ceria (CeO2) in Fm-3m by PBEsol → hole mass (harmonic mean over directions) 1.348 m_e, shear modulus (Hill average) 80.76 GPa, Young's modulus (Hill average) 212.6 GPa, elastic constant C11 358.1 GPa, elastic constant C12 110.5 GPa [measured: shear modulus = 82.7 GPa (cubic fluorite, ceramic, ultrasonic shear sound speed and XRD density), Young's modulus = 249 GPa (fluorite, polycrystal, 298 K), C11 = 403 GPa (Brillouin scattering), C12 = 105 GPa (Brillouin scattering)]
ordered GaP0.5As0.5 in Pmn2_1 by LDA+SOC → hole mass (harmonic mean over directions) 0.128 m_e
germanium diselenide (GeSe2) in Fdd2, (001) in-plane biaxial strain of +1.5% by PBE (remark: doubtful) → hole mass (harmonic mean over directions) 2.966 m_e
ordered Sc0.75In0.25N in C2/m, (001) in-plane biaxial strain of -1% by PBE → hole mass (harmonic mean over directions) 0.582 m_e, energy relative to the unstrained cell 3.103 meV/atom, mean in-plane stress, positive in tension -4.064 GPa